DFT results

Within DFT (PBE), berlinite-type BPO4 (compare: structure) is found to have an equilibrium volume V0 (GGA-PBE) of 10.00 Å^3/atom and a ΔEf (PBE) of -2.240 eV per atom. When it is measured, the volume is 9.48 Å³/atom (diffraction).

Pt8Rh8Sc6Si7 (space group Fm-3m) (compare: elements) was studied in DFT (PBE), where its equilibrium volume V0 (GGA-PBE) equals 15.48 Å^3/atom and its ΔEf (PBE) equals -1.026 eV per atom.

AlLaBaO4 (space group I4mm) (compare: structure) was studied in DFT (PBE), where its equilibrium volume V0 (GGA-PBE) equals 13.82 Å^3/atom and its ΔEf (PBE) equals -3.027 eV per atom.

Within DFT (PBE), TiHg2I6 (space group P-1) (compare: mixture) is found to have an equilibrium volume V0 (GGA-PBE) of 46.32 Å^3/atom and a ΔEf (PBE) of -0.484 eV per atom.

Within DFT (PBE), La2CsI5 (space group I4/mcm) (compare: mixture) is found to have an equilibrium volume V0 (GGA-PBE) of 42.77 Å^3/atom and a ΔEf (PBE) of -1.419 eV per atom.

La2CBr2 (space group P-3m1) (compare: mixture) was studied in DFT (PBE), where its equilibrium volume V0 (GGA-PBE) equals 31.28 Å^3/atom and its ΔEf (PBE) equals -1.174 eV per atom.

Pt2C2O2Cl3 (space group Cm) (compare: mixture) was studied in DFT (PBE), where its equilibrium volume V0 (GGA-PBE) equals 25.38 Å^3/atom and its ΔEf (PBE) equals -0.568 eV per atom.

Within DFT (PBE), Sr(OH)2·H2O (space group Pm) (compare: structure) is found to have an equilibrium volume V0 (GGA-PBE) of 10.37 Å^3/atom and a ΔEf (PBE) of -1.517 eV per atom. In the lab, Sr(OH)2(H2O) (Pmc21) shows a formation enthalpy of -302.3 kcal/mol, or -1.639 eV/atom (298 K).

Ga5CoY (space group P4/mmm) (compare: unasked) was studied in DFT (PBE), where its equilibrium volume V0 (GGA-PBE) equals 17.47 Å^3/atom and its ΔEf (PBE) equals -0.464 eV per atom.

Within DFT (PBE), AuPtCa2 (space group Fm-3m) (compare: structure) is found to have an equilibrium volume V0 (GGA-PBE) of 22.76 Å^3/atom and a ΔEf (PBE) of -0.838 eV per atom.

Within DFT (PBE), Cu3NaS2 (space group P-42m) (compare: mixture) is found to have an equilibrium volume V0 (GGA-PBE) of 21.94 Å^3/atom and a ΔEf (PBE) of -0.406 eV per atom.

Ti2O3F2 (space group Cmmm) (compare: mixture) was studied in DFT (PBE), where its equilibrium volume V0 (GGA-PBE) equals 13.05 Å^3/atom and its ΔEf (PBE) equals -3.170 eV per atom.

Within DFT (PBE), Cu3NaO4 (space group Pm-3n) (compare: mixture) is found to have an equilibrium volume V0 (GGA-PBE) of 10.30 Å^3/atom, a ΔEf (PBE) of -0.751 eV per atom and a largest atom-resolved magnetic moment from GGA-PBE of 0.00 μ_B.

AlF3 (space group Cmmm) (compare: structure) was studied in DFT (PBE), where its equilibrium volume V0 (GGA-PBE) equals 12.96 Å^3/atom and its ΔEf (PBE) equals -3.490 eV per atom. When AlF3 (R-3c) is measured, the volume is 10.90 Å³/atom (diffraction) and the formation enthalpy is -356.3 kcal/mol (298 K).

Within DFT (PBE), KCN (space group R3m) (compare: mixture) is found to have an equilibrium volume V0 (GGA-PBE) of 20.56 Å^3/atom and a ΔEf (PBE) of -0.225 eV per atom. Experimentally, KCN (Fm-3m) has a formation enthalpy of -113 kJ/mol (298 K).

Within DFT (PBE), tetragonal CuMnAs (compare: mixture) is found to have an equilibrium volume V0 (GGA-PBE) of 14.47 Å^3/atom, a ΔEf (PBE) of -0.048 eV per atom and a largest atom-resolved magnetic moment from GGA-PBE of 3.27 μ_B.

Within DFT (PBE), Co2TaAl (space group Fm-3m) (compare: mixture) is found to have an equilibrium volume V0 (GGA-PBE) of 13.20 Å^3/atom, a ΔEf (PBE) of -0.475 eV per atom and a largest atom-resolved magnetic moment from GGA-PBE of 1.03 μ_B.

Ni5Th (space group P6/mmm) (compare: unasked) was studied in DFT (PBE), where its equilibrium volume V0 (GGA-PBE) equals 14.11 Å^3/atom, its ΔEf (PBE) equals -0.409 eV per atom and its largest atom-resolved magnetic moment from GGA-PBE equals 0.28 μ_B. Measurements on it find a volume of 14.02 Å³/atom (diffraction) and a formation enthalpy of -208.8 kJ/mol, or -0.3607 eV/atom (high-temperature direct synthesis calorimetry).

Within DFT (PBE), Pd4BaGe4 (space group I422) (compare: mixture) is found to have an equilibrium volume V0 (GGA-PBE) of 20.59 Å^3/atom and a ΔEf (PBE) of -0.549 eV per atom.

Within DFT (PBE), TaBiBa2O6 (space group R-3) (compare: mixture) is found to have an equilibrium volume V0 (GGA-PBE) of 16.12 Å^3/atom and a ΔEf (PBE) of -2.534 eV per atom.

Within DFT (PBE), W2Te3Se (space group R3m) (compare: mixture) is found to have an equilibrium volume V0 (GGA-PBE) of 28.13 Å^3/atom and a ΔEf (PBE) of -0.183 eV per atom.

Within DFT (PBE), Rb2SrHfO4 (space group P2/c) (compare: mixture) is found to have an equilibrium volume V0 (GGA-PBE) of 17.58 Å^3/atom and a ΔEf (PBE) of -2.484 eV per atom.

Mo2Te3Se (space group R3m) (compare: mixture) was studied in DFT (PBE), where its equilibrium volume V0 (GGA-PBE) equals 27.83 Å^3/atom and its ΔEf (PBE) equals -0.364 eV per atom.

CdMg3S4 (space group Pmn21) (compare: mixture) was studied in DFT (PBE), where its equilibrium volume V0 (GGA-PBE) equals 23.79 Å^3/atom and its ΔEf (PBE) equals -1.243 eV per atom.

K2Si4S9 (space group P1) (compare: mixture) was studied in DFT (PBE), where its equilibrium volume V0 (GGA-PBE) equals 24.80 Å^3/atom and its ΔEf (PBE) equals -0.805 eV per atom.

PaB12 (space group Fm-3m) (compare: mixture) was studied in DFT (PBE), where its equilibrium volume V0 (GGA-PBE) equals 8.11 Å^3/atom and its ΔEf (PBE) equals -0.303 eV per atom.

Within DFT (PBE), AgMgSb (space group Cmcm) (compare: mixture) is found to have an equilibrium volume V0 (GGA-PBE) of 23.17 Å^3/atom and a ΔEf (PBE) of -0.164 eV per atom. Experimentally, AgMgSb (I-4c2) has a volume of 22.27 Å³/atom (diffraction).

Within DFT (PBE), CrSc2Rb3O6 (space group C2/m) (compare: mixture) is found to have an equilibrium volume V0 (GGA-PBE) of 14.41 Å^3/atom, a ΔEf (PBE) of -2.290 eV per atom and a largest atom-resolved magnetic moment from GGA-PBE of 2.46 μ_B.

rock-salt InN (space group Fm-3m) (compare: structure) was studied in DFT (PBE), where its equilibrium volume V0 (GGA-PBE) equals 13.03 Å^3/atom and its ΔEf (PBE) equals 0.335 eV per atom. When InN (P63mc) is measured, the volume is 15.39 Å³/atom (diffraction). When InN (wurtzite, P63mc) is measured, the formation enthalpy is -19.3 kJ/mol, or -0.1 eV/atom.

Ru7B3 (space group P63mc) (compare: mixture) was studied in DFT (PBE), where its equilibrium volume V0 (GGA-PBE) equals 11.53 Å^3/atom and its ΔEf (PBE) equals -0.133 eV per atom. Experimentally, it has a volume of 11.37 Å³/atom (diffraction).

orthorhombic-II HfO2 (compare: structure) was studied in DFT (PBE), where its equilibrium volume V0 (GGA-PBE) equals 10.17 Å^3/atom and its ΔEf (PBE) equals -3.323 eV per atom. In the lab, HfO2 (P21/c) shows a volume of 11.53 Å³/atom (diffraction). In the lab, HfO2 (monoclinic, P21/c) shows a formation enthalpy of -1144.7 kJ/mol, or -3.9547 eV/atom (298 K).

K4NbSb3O12 (space group R-3m) (compare: mixture) was studied in DFT (PBE), where its equilibrium volume V0 (GGA-PBE) equals 15.09 Å^3/atom and its ΔEf (PBE) equals -1.782 eV per atom.